DFT results

compound, symmetry, theory, theoretical widest gap in the density of states around EF [eV], theoretical ε(lowest unoccupied) − ε(highest occupied) [eV], experiment
Ga2PAs, P-4m2, GGA-PBE, 0.799, 0.799, "Ga2PAs (alloy, F-43m): band gap = 2.0 eV (300 K)"